First-principles data

formula	symmetry	system	theory	remark	result	measured
rhombohedral tricalcium silicate	-	neutral Ca vacancy defect (site 1 of 3), supercell size: 27 atoms	HSE06	-	theoretical largest gap near E_F 3.426 eV; theoretical HOMO-LUMO gap 0.867 eV; net spin magnetisation per cell 2 Bohr magnetons; largest atomic spin magnetic moment 0.790 Bohr magnetons	-
WMoSe2Te2	P3m1, trigonal	substitutional Bi on the W site, doped at 1 in 4, biaxially strained by +2.25% in the (0001) plane	r2SCAN+rVV10	-	theoretical largest gap near E_F 0.320 eV; theoretical HOMO-LUMO gap 0.000 eV	-
HfTeF2	P4/mmm, tetragonal	substitutional Zr on the Hf site, substituted fraction x = 1/8	HSE06	-	theoretical largest gap near E_F 0.545 eV; theoretical HOMO-LUMO gap 0.545 eV	-
ordered WSe0.5Te1.5	P3m1, trigonal	neutral Te vacancy defect (site 3 of 3), supercell size: 24 atoms	rev-vdW-DF2	doubtful	theoretical largest gap near E_F 0.293 eV	-
Sn2SSe3	P-3m1	Cl substituting for Se (site 3 of 3), 5.56% Cl	HSE06+D3(BJ)	-	theoretical largest gap near E_F 0.788 eV; theoretical HOMO-LUMO gap 0.000 eV	-
Hg3Zn2CdS3Se3	P31m, trigonal	neutral Hg on the Se site, supercell size: 36 atoms	PBE0	-	theoretical largest gap near E_F 1.356 eV; theoretical HOMO-LUMO gap 1.356 eV	-
yttrium tantalum niobium oxide (Y2TaNbO8)	C2, monoclinic	-	HSE06	-	theoretical largest gap near E_F 5.219 eV; theoretical HOMO-LUMO gap 5.219 eV	-
ordered In2Te2.5S0.5	Cm, monoclinic	neutral H interstitial defect, supercell size: 30 atoms	r2SCAN+D4	-	theoretical largest gap near E_F 0.846 eV; theoretical HOMO-LUMO gap 0.000 eV	-
yttrium scandium aluminum nitride (Y3Sc2AlN6)	P3m1, trigonal	neutral Sc vacancy defect (site 2 of 2), supercell size: 36 atoms	PBE	doubtful: the moment doesn't fit the electron count, so bands are partly filled on this k-mesh	theoretical largest gap near E_F 0.792 eV; theoretical HOMO-LUMO gap 0.000 eV	-
AlBN2	P3m1, trigonal	with -1.6% equibiaxial strain applied parallel to (0001)	PBE	-	theoretical largest gap near E_F 3.938 eV; theoretical HOMO-LUMO gap 3.938 eV	-
indium gallium phosphide (In2GaP3)	I-4m2, tetragonal	neutral Ga on the In site, biaxial ε_∥ = -1%, (001) plane in the ordered lattice's basis, cell size 30 atoms	PBE0@PBE	-	theoretical largest gap near E_F 2.234 eV; theoretical HOMO-LUMO gap 2.234 eV	-
MgZnO2	P3m1	Mn substituting for Zn (site 3 of 3), 11.1% Mn	HSE06	doubtful	theoretical largest gap near E_F 2.204 eV	MgZnO2 (alloy, P63mc): band gap 4.5 eV (film)
MgCdSSe	P3m1, trigonal	neutral Cd vacancy defect, supercell size: 36 atoms	r2SCAN	-	theoretical largest gap near E_F 1.987 eV; theoretical HOMO-LUMO gap 0.000 eV	-
lead aluminum tin oxide (PbAl2SnO6)	R3, rhombohedral	-	PBE	-	theoretical largest gap near E_F 1.250 eV; theoretical HOMO-LUMO gap 1.225 eV	-
rock-salt lead telluride	Fm-3m, cubic	-	HSE06@PBE	-	theoretical largest gap near E_F 1.109 eV; theoretical HOMO-LUMO gap 1.109 eV	band gap 0.32 eV (rock salt, 300 K)
W2Mo2S7Se	P3m1, trigonal	substitutional P on the S site (site 4 of 7), x_P = 4.76%	rev-vdW-DF2	doubtful	theoretical largest gap near E_F 0.334 eV	-
yttrium aluminum indium nitride (Y3Al2InN6)	P31m, trigonal	neutral N interstitial, supercell size: 36 atoms	mBJ	doubtful	theoretical largest gap near E_F 1.216 eV	-
orthorhombic zinc silicon nitride	-	substitutional Bi on the Si site, substituted fraction x = 1/8	PBE+D3(BJ)	-	theoretical largest gap near E_F 1.271 eV; theoretical HOMO-LUMO gap 0.104 eV	-
barium zirconium tin oxide (Ba2ZrSnO6)	Fm-3m, cubic	substitutional Ti on the Sn site, substituted fraction x = 1/4	vdW-DF-C09	-	theoretical largest gap near E_F 2.918 eV; theoretical HOMO-LUMO gap 2.918 eV	undoped BaZr0.5Sn0.5O3 (alloy, Pm-3m): band gap 4.2 eV (UV-vis diffuse reflectance at room temperature)
K2Sb4S7	C2/c, monoclinic	substitutional Pb on the Sb site (4-fold site), substituted fraction x = 1/8	TPSS	-	theoretical largest gap near E_F 1.467 eV; theoretical HOMO-LUMO gap 0.000 eV	-
hexagonal lanthanum oxysulfide	-	substitutional Y on the La site, substituted fraction x = 1/12	HSE06@PBE	-	theoretical largest gap near E_F 4.278 eV; theoretical HOMO-LUMO gap 4.278 eV	-
Na2CaOF2	P4/mmm, tetragonal	-	PBE0	-	theoretical largest gap near E_F 4.367 eV; theoretical HOMO-LUMO gap 4.367 eV	-
Ga2Al3P4As	Cm, monoclinic	-	PBE0@PBE	-	theoretical largest gap near E_F 2.502 eV; theoretical HOMO-LUMO gap 2.502 eV	-
4H-zinc sulfide	-	with +2.4% equibiaxial strain applied parallel to (0001)	HSEsol	-	theoretical largest gap near E_F 2.898 eV; theoretical HOMO-LUMO gap 2.898 eV	unstrained ZnS (4H, P63mc): band gap 3.85 eV
BiSbSe2Te	R3m, rhombohedral	-	LDA	-	theoretical largest gap near E_F 0.506 eV; theoretical HOMO-LUMO gap 0.506 eV	BiSbSe2Te (alloy, R-3m): band gap 0.16 eV (300 K, onset of infrared transmittance)
ZnTiO2Cl2	-	substitutional Br on the Cl site (next to 2 Ti) in a sheet, substituted fraction x = 1/8	HSE03	-	theoretical largest gap near E_F 3.284 eV; theoretical HOMO-LUMO gap 3.284 eV	-
GaAl5AsP5	Pmm2, orthorhombic	-	HSE06	-	theoretical largest gap near E_F 2.180 eV; theoretical HOMO-LUMO gap 2.180 eV	-
PtPdSe2S2	P21/c	-	HSE06@PBE	-	theoretical largest gap near E_F 0.979 eV; theoretical HOMO-LUMO gap 0.979 eV	-
cubic lutetium oxide	-	-	HSE06	-	theoretical largest gap near E_F 5.412 eV; theoretical HOMO-LUMO gap 5.412 eV	band gap 5.5 eV
cubic perovskite CsHgF3	-	substitutional Ca on the Hg site, substituted fraction x = 1/7	HSE06@PBE	-	theoretical largest gap near E_F 3.016 eV; theoretical HOMO-LUMO gap 3.016 eV	-
MoSTe	-	P substituting for S in a sheet, 14.3% P	PBEsol	-	theoretical largest gap near E_F 0.745 eV; theoretical HOMO-LUMO gap 0.101 eV	-
Li4GeSiS6	Cm	neutral S vacancy (site 3 of 4), 36-atom cell	PBE0@PBE	-	theoretical largest gap near E_F 3.443 eV; theoretical HOMO-LUMO gap 3.443 eV	-